{"formula": "Pd₄V₃TiSi₄", "sg": "Pm", "xc": "PBEsol", "net moment [μB/atom]": 0.2}
{"formula": "γ-Ni", "case": "(111) surface plane, 6.0 Å film", "xc": "PBEsol", "net moment [μB/atom]": 0.7}
{"formula": "CoFe", "sg": "P21/m", "xc": "WC", "net moment [μB/atom]": 2.1, "expt.": "CoFe (CsCl type (B2), Pm-3m): saturation moment per atom 2.35 μB (atomically ordered)"}
{"formula": "MnGaAlSe4", "sg": "R3m", "case": "sheet, 1 layer", "xc": "PBE+D3(BJ)", "net moment [μB/atom]": 0.6}
{"formula": "GaTiO₃", "sg": "R3c", "xc": "PBE", "net moment [μB/atom]": 0.2}
{"formula": "Co₂BaAs₂", "sg": "I4/mmm", "xc": "PBEsol", "net moment [μB/atom]": 0.0}
{"formula": "Ni₇Pt₅Fe₄", "sg": "Cmm2", "xc": "r²SCAN", "net moment [μB/atom]": 1.3}
{"formula": "NiFe₄", "sg": "I4/mmm", "case": "(001) surface plane, 21.3 Å film", "xc": "revPBE", "net moment [μB/atom]": 2.3}
{"formula": "VO₂", "case": "(100) slab, about 11 Å thick, with S for the outermost O", "xc": "PBEsol", "net moment [μB/atom]": 0.3}
{"formula": "NiCoSi₂", "sg": "Pmm2", "case": "(110) surface plane, 4.3 Å film", "xc": "PBEsol", "net moment [μB/atom]": 0.0}
{"formula": "CoPd2Ni", "sg": "Pmm2", "case": "(110) surface, 4.3 Å film", "xc": "RPBE", "net moment [μB/atom]": 0.8}
{"formula": "hcp Co", "xc": "PBEsol", "net moment [μB/atom]": 1.6, "expt.": "saturation moment per atom 1.72 μB (single crystal, Magnetization curves down to 2.4 K)"}
{"formula": "FeNiAl2", "sg": "Fm-3m", "xc": "PBE", "net moment [μB/atom]": 0.1}
{"formula": "AlFe₃", "sg": "Fm-3m", "xc": "LDA", "net moment [μB/atom]": 1.4, "expt.": "saturation moment per atom 1.3 μB"}
{"formula": "Co₂Fe", "case": "(0001) slab, about 12 Å thick ({111} on the underlying cubic axes), with Pt for the outermost Co", "xc": "PBEsol", "remark": "doubtful", "net moment [μB/atom]": 1.5}
{"formula": "Fe₇MnNb₂Ti₂", "sg": "P3m1", "xc": "LDA", "net moment [μB/atom]": 0.2}
{"formula": "GdScO3", "sg": "Pnma", "case": "(001) surface, 5.4 Å film", "xc": "PBEsol", "net moment [μB/atom]": 1.4}
{"formula": "IrCo₂Mn₃Ge₆", "sg": "Cmmm", "xc": "LDA", "net moment [μB/atom]": 0.4}
{"formula": "hexagonal VSi₂", "case": "(0001) surface plane, 8.5 Å film", "xc": "PBEsol", "net moment [μB/atom]": 0.2}
{"formula": "VTaO4", "sg": "Pmn21", "xc": "LDA", "net moment [μB/atom]": 0.3}
{"formula": "NbMnAs₂", "sg": "P-3m1", "case": "(11-20) surface plane, 5.1 Å film", "xc": "PBEsol", "net moment [μB/atom]": 0.9}
{"formula": "Fe₂Si", "sg": "P-3m1", "case": "(10-10) surface plane, 13.6 Å film", "xc": "PBE", "net moment [μB/atom]": 0.9}
{"formula": "Ni₂Fe₅", "sg": "C2/m", "case": "(100) surface plane, 8.2 Å film", "xc": "r²SCAN", "net moment [μB/atom]": 2.2}
{"formula": "VWO₄", "sg": "Cmmm", "xc": "WC", "net moment [μB/atom]": 0.3}
{"formula": "Ag₂PtIr", "sg": "Pmm2", "xc": "PBE", "net moment [μB/atom]": 0.0}
{"formula": "FeAlF5", "sg": "Immm", "case": "(100) surface, 9.0 Å film", "xc": "PBEsol", "net moment [μB/atom]": 0.6}
{"formula": "NiCoHfSi₂", "sg": "I-4m2", "case": "(100) surface plane, 5.6 Å film", "xc": "PBE", "net moment [μB/atom]": 0.1}
{"formula": "epsilon-FeSi", "case": "(001) surface plane, 11.1 Å film", "xc": "r²SCAN", "net moment [μB/atom]": 0.6}
{"formula": "full-Heusler InCo₂Fe", "xc": "PBE", "net moment [μB/atom]": 1.3}
{"formula": "AlInCuMn", "sg": "P4mm", "case": "(110) surface plane, 6.3 Å film", "xc": "PBE", "net moment [μB/atom]": 0.8}
{"formula": "Fe2Co2PtNi", "sg": "P4/mmm", "case": "(110) surface, 4.1 Å film", "xc": "PBEsol", "net moment [μB/atom]": 1.8}
{"formula": "Cu₂Co", "sg": "Fm-3m", "case": "(111) surface plane, 12.8 Å film", "xc": "PBEsol", "remark": "doubtful: the cells may differ in a second way, such as a distortion that only some of them made, so their differences needn't come from the stated change", "net moment [μB/atom]": 0.5}